According to PET-OMAD-S (machine-learned potential), InGaAlAs<sub>3</sub> (Imm2) has a formation energy per atom of -0.3 eV atom⁻¹.
According to PBEsol+D3(BJ), K<sub>8</sub>Te<sub>3</sub>Se (Pm-3m) has a V/N of 39 Å3/atom.
According to GGA-PBEsol, B2 CoAl (Pm-3m) has an elastic stiffness constant C<sub>44</sub> of 152.2 GPa, a Poisson's ratio (Voigt–Reuss–Hill average) of 0.246, a polycrystalline longitudinal elastic wave velocity v<sub>l</sub> of 7.453 km/s, a transverse sound velocity v<sub>t</sub> of the polycrystalline aggregate of 4.326 km/s and a Debye temperature from elastic wave velocities of 637.8 K. In experiments on it, the Debye temperature is 630 K (calorimetric, adiabatic low-temperature calorimetry).
At the GGA-PBEsol level, Pt<sub>2</sub>Al<sub>3</sub> (P-3m1) (biaxially strained by -3% in the (0001) plane) shows an intrinsic resistivity at 300 K of 6 micro-ohm cm.
At the GGA-PBEsol level, CsCl-type RuGa (at 3 gigapascals) shows an intrinsic resistivity at 300 K of 10 micro-ohm cm.
According to HSE06@PBE, K2NiF4-type K<sub>2</sub>MgF<sub>4</sub> has a calculated E<sub>g</sub> (direct) of 9.045 eV.
At the r²SCAN level, TaWTi2 (F-43m) (remark: doubtful) shows a V/N of 17 Å3/atom.
At the SevenNet-0 (machine-learned potential) level, B<sub>2</sub>NP (I-42d) (biaxially strained by +0.5% in the (110) plane) shows a V/N of 8 Å3/atom.
At the GGA-PBEsol level, NbRu<sub>2</sub>Ta (Fm-3m) (remark: without LO-TO splitting) shows a highest optical phonon frequency at Γ of 150 cm-1.
According to PET-OMAD-S (machine-learned potential), InAl<sub>3</sub>P<sub>4</sub> (R3m) (remark: without LO-TO splitting) has a highest optical phonon frequency at Γ of 451 cm-1.
According to GGA-PBEsol, AgCuGe2 (P-3m1) has a Debye temperature from elastic wave velocities of 247.2 K.
At the LDA level, B2 PdCu (Pm-3m) shows a V/N of 13 Å3/atom. Experimentally, PdCu (Pm-3m) has a volume of 13.34 Å³/atom (diffraction).
At the GGA-PBEsol level, TiZr<sub>3</sub>N<sub>4</sub> (I4/mmm) shows a near-Fermi-level density of states (DOS, window half-width ≈ 0.2 eV) of 0.367 states/eV per atom.
According to r²SCAN, NbVMo (I4mm) has a bulk modulus of 207 GPa. Measurements on NbVMo (alloy, Im-3m) find a bulk modulus of 223.1 GPa (from elastic constants measured by in-situ neutron diffraction).
According to GGA-PBEsol, ScIrSi<sub>3</sub> (I4mm) has a lowest optical phonon frequency at Γ (imaginary shown as negative) of 96.67 cm-1, a ρ<sub>ab</sub> (phonon-limited, 300 K) of 40.04 micro-ohm cm, a phonon-limited electrical resistivity ρ<sub>c</sub> at 300 K of 43.24 micro-ohm cm, a dimensionless electron–phonon coupling λ<sub>el</sub>-ph of 0.549 and an electron MFP at 300 K of 5.251 nm.
At the PET-OMAD-S (machine-learned potential) level, zirconium nickel tin half-Heusler (remark: without LO-TO splitting) shows a highest optical phonon frequency at Γ of 227 cm-1.
At the GGA-PBEsol level, MgZnO<sub>2</sub> (P-4m2) (biaxially strained by +1% in the (100) plane) shows an average electron effective mass of 0.26 m0.
According to r²SCAN, GaAlN<sub>2</sub> (R3m) (biaxially strained by -1.6% in the (0001) plane) has a hole conductivity effective mass (directional harmonic mean) of 0.526 m0, a total energy per atom referenced to zero strain of 9.266 meV per atom and a mean in-plane stress σ<sub>∥</sub> (positive = tensile) of -8.432 GPa.
At the Tersoff (force field) level, zinc blende SiGe (biaxially strained by -0.8% in the (001) plane) (remark: without LO-TO splitting) shows a highest optical phonon frequency at Γ of 454 cm-1. In the lab, Si0.5Ge0.5 (diamond-type random alloy, Fd-3m) shows a highest zone-centre phonon of 490 cm⁻¹ (film, 300 K, Raman scattering).
At the GGA-PBEsol level, Hf<sub>2</sub>TiC<sub>3</sub> (P-3m1) shows an elastic stiffness constant C<sub>33</sub> of 477.1 GPa, an elastic stiffness constant C<sub>44</sub> of 195.7 GPa, a free-carrier plasma energy averaged over all directions of 3.578 eV, a bare in-plane plasma frequency ω<sub>p</sub>,ab of 3.530 eV, a c-axis unscreened plasma energy of 3.673 eV and a ρ × λ (directional average) of 25.14 10⁻¹⁶ Ω m².
At the MS2 level, CaNi<sub>2</sub>P<sub>2</sub> (I4/mmm) (in the CaNi<sub>2</sub>Si<sub>2</sub> lattice) shows a near-Fermi-level density of states (DOS, window half-width ≈ 0.2 eV) of 0.460 states/eV per atom.
According to SevenNet-l3i5 (machine-learned potential), Ir2RhPt (I4/mmm) has a V/N of 15 Å3/atom.
At the GGA-PBEsol level, SrCd (Pm-3m) (+1.12% [001]/[110] shear strain) shows a dimensionless electron–phonon coupling λ<sub>el</sub>-ph of 0.342 and an electron MFP at 300 K of 7.923 nm.
According to SCAN, TiSi3C4 (P3m1) has a calculated band gap of 1.2 eV.